Within r2SCAN meta-GGA, RuRhCo₂Al₄ [I4/mmm] ((001) in-plane biaxial strain of -1.5%) is found to have an atomic volume of 12.0 Å³/atom. Within MS-PBEl, FeNiF₆ [R3̄] is found to have an atomic volume of 12.8 Å³/atom. Within DFT (PBEsol), CsGeO₆Cl [P312] (uniaxial strain ε = +0.8% along [112̄0]) is found to have an atomic volume of 14.7 Å³/atom. Within PBEsol+D3(BJ), Cu₃As [Pm3̄m] is found to have an atomic volume of 22.2 Å³/atom. In experiments on Cu3As (P-3c1), the volume is 13.48 Å³/atom (diffraction). SrCrO₂ [P4/mmm] was studied in HSE06 hybrid DFT, where its atomic volume equals 13.7 Å³/atom. MnP-type WP [Pnma] was studied in CHGNet 0.3.0 (machine-learned potential), where its atomic volume equals 14.7 Å³/atom. Experiment gives WP (Pnma) a volume of 14.39 Å³/atom (diffraction). Within HSEsol, Mn2Ta2CSi2 [I4/mmm] (remark: doubtful) is found to have an atomic volume of 12.6 Å³/atom. Within DFT (PBEsol), Cr5Fe3 [Cmmm] (remark: doubtful) is found to have an atomic volume of 10.9 Å³/atom. VCo₃ [Pm3̄m] ((111) in-plane biaxial strain of +3%) was studied in SOGGA, where its atomic volume equals 10.8 Å³/atom. In experiments on unstrained VCo3 (P6/mmm), the volume is 11.21 Å³/atom (diffraction). Within r2SCAN meta-GGA, La₄GeAsTe₂ [P2/m] ((010) in-plane biaxial strain of +1%) is found to have an atomic volume of 32.9 Å³/atom. RbRuS₂ [C2/c] (P = 1.5 GPa) was studied in r2SCAN meta-GGA, where its atomic volume equals 24.7 Å³/atom. Ti₅WCo₄ [P4/mmm] (P = 5 GPa) was studied in DFT (PBEsol), where its atomic volume equals 12.9 Å³/atom. Within DFT (PBEsol), Mg₂CdSe₃ [C2/m] is found to have an atomic volume of 21.0 Å³/atom. Ti₄AlCN₂ [P6̄m2] was studied in GFN1-xTB (tight binding), where its atomic volume equals 10.7 Å³/atom. Within MS0, Au₅Al [P4/mmm] ((001) in-plane biaxial strain of +1.6%) is found to have an atomic volume of 16.7 Å³/atom. AlGa2N3 [Cmc21] (-3% uniaxial strain along [001]) was studied in DFT (PBEsol), where its atomic volume equals 10.9 Å³/atom.